| Formula | Space group | Case | Theory | Remark | Result | experimental value |
|---|---|---|---|---|---|---|
| tetragonal silver mercuric iodide | - | - | HSE | - | calculated widest gap in the density of states around E_F 2.253 eV; calculated ε(lowest unoccupied) − ε(highest occupied) 2.253 eV | Ag2HgI4 (I-4): band gap = 2.45 eV (nanostructure, diffuse reflectance) |
| monoclinic ZrNb2Te6 | C2/m | 2D sheet, 1 ML | rVV10 | - | work function Φ 4.8 eV | - |
| MgPt2Zn2Ga2 | R-3m | (11-20) surface, 10.8 Å film | HSE | doubtful: it includes the strain energy of another functional's geometry | surface energy σ 1.2 J m-2 | - |
| hexagonal Mg2Cu3P | P63/mmc | substitutional C impurity at the P site (CP), 1-in-6 replacement | HSE | - | DOS within ~0.4 eV of E_F 0.156 states/eV per atom | - |
| orthorhombic LaPdSi2 | Cmcm | - | optB88-vdW | doubtful: it includes the strain energy of another functional's geometry | E_form -0.8 eV per atom | - |
| (100) tetragonal CoPtCu surface | I4mm | film 4.0 angstroms in thickness | PET-OMat-S (machine-learned potential) | - | surface energy σ 1.9 J m-2 | - |
| orthorhombic Fe2AgS3 | Cmce | substitutional Cd impurity at the Ag site (CdAg), 1-in-4 replacement | r2SCAN+rVV10 | - | substitutional energy -0.5 eV | - |
| monoclinic Mg6Pt5Au | P2/m | - | r²SCAN | - | DOS within ~0.4 eV of E_F 0.228 states/eV per atom | - |
| (010) orthorhombic WSi2C3 surface | Imm2 | film 4.8 angstroms in thickness | r²SCAN | - | work function Φ 5.4 eV | - |
| (11-20) trigonal TaCrGaC surface | P-3m1 | film 7.5 angstroms in thickness | GGA-PBEsol | - | surface energy σ 2.7 J m-2 | - |
| monoclinic Mo3VS5Se3 | Pm | neutral Mo monovacancy (v_Mo) (site 1 of 3), 24 atoms per supercell | r2SCAN+D3(BJ) | - | DOS within ~0.4 eV of E_F 0.428 states/eV per atom | - |
| monoclinic Si4C3Ge | Pm | - | r²SCAN | - | a-axis lattice constant 5.415 angstrom; lattice constant b 3.223 angstrom; c lattice constant 5.756 angstrom | - |